Calculated properties

K2HgTiTe4 (I-42m), -3% (001) biaxial strain / DFT-PBE / strain perpendicular to the (001) plane 1.638 %
HfTiNb2N4 (P2/m), +1.5% biaxial strain in the (001) plane / DFT-PBEsol / longest center-to-vertex distance in the Hf coordination polyhedron 2.195 Å / strain perpendicular to the (001) plane -1.415 %
LiCo2GaO4 (C2/m) / DFT-r2SCAN / mean atomic volume 9.7 Å3/atom
HfZrSi2S8 (I-4m2) / DFT-PBE / formation energy -1.02 eV atom⁻¹
La3Co5GeO14 (P1) / PBE+U / formation energy -2.26 eV atom⁻¹
Mg5ZnSe6 (C2/m) / MACE-MPA-0 (machine-learned potential) (remark: without LO-TO splitting) / top zone-centre optical mode 323 cm⁻¹
CuGaF2Cl2 (P4mm) / PBE+D3(BJ) / electronic density of states near the Fermi level (within about 0.2 eV) 0.217 states/eV per atom
Ti8C5 (R-3m), -1.2% (0001) biaxial strain / PET-OMat-S (machine-learned potential) / mean atomic volume 12.2 Å3/atom
Ga3Al3NAs5 (Pm), -2.4% [001] uniaxial strain / DFT-PBEsol / longest center-to-vertex distance in the Al coordination polyhedron 2.408 Å / ⟨ε_⊥⟩ 0.672 %
Ba2ZrNbO6 (P4/mmm) / DFT-r2SCAN / electronic density of states near the Fermi level (within about 0.2 eV) 0.239 states/eV per atom
Y3Sc2InN6 (P2/m), +0.75% [100] uniaxial strain / DFT-PBE / mean atomic volume 13.5 Å3/atom
Ta2NbWMo2 (Cmm2), +1% (100) biaxial strain / DFT-r2SCAN / electronic density of states near the Fermi level (within about 0.2 eV) 0.691 states/eV per atom / energy relative to the unstrained structure 4.285 meV per atom / half-trace of the in-plane stress tensor (compression negative) 3.934 GPa
Cd3ZnSe4 (P3m1), +3% shear strain between [11-20] and [1-100] / HSE06@PBE / calculated VBM–CBM gap 1.30 eV
lonsdaleite Si / HSE06@PBE / calculated minimum direct energy gap 1.626 eV; vs experiment: Si (diamond, Fd-3m): smallest direct gap = 3.4 eV (approximate)
cubic perovskite PbZrO3 / vdW-DF / mean atomic volume 15.1 Å3/atom; vs experiment: PbZrO3 (Pbam): volume = 14.27 Å³/atom (100 K, diffraction)
Ag2InScF6 (Fm-3m) / DFT-r2SCAN (remark: doubtful: the gap is so narrow that the bands may be inverted) / m_e* 0.21 m₀
4H-Ag / GFN1-xTB (tight binding) (remark: without LO-TO splitting) / top zone-centre optical mode 164 cm⁻¹
laurite (RuS2), at 6 GPa / DFT-r2SCAN / hole effective mass m_h* harmonically averaged over directions 0.939 m₀
WMoAl10 (P312), at 12 GPa / DFT-PBE / mean atomic volume 14.2 Å3/atom
ScGaAl2O6 (R3) / DFT-PBE (remark: without LO-TO splitting) / top zone-centre optical mode 675 cm⁻¹
RuCoAl2 (P4/mmm), P4/mmm-type order, 33% pairs of dissimilar atoms / DFT-PBEsol / a 2.911 Å / length of lattice vector c 5.799 Å / ρ 7.229 g/cc / mean nearest-neighbour (NN) spacing 2.504 Å
WMo3Si8 (C2/m), -0.8% biaxial strain in the (001) plane / SevenNet-l3i5 (machine-learned potential) / energy relative to the unstrained structure 1.713 meV per atom / half-trace of the in-plane stress tensor (compression negative) -2.524 GPa
ScYO3 (R-3c) / DFT-PBEsol (remark: doubtful) / calculated minimum direct energy gap 3.398 eV
NbCu (P-6m2) / DFT-PBE / ρ 8.424 g/cc / mean nearest-neighbour (NN) spacing 2.762 Å / a 2.762 Å / length of lattice vector c 4.669 Å / average nearest-neighbor distance at the 12-coordinate Nb site 2.794 Å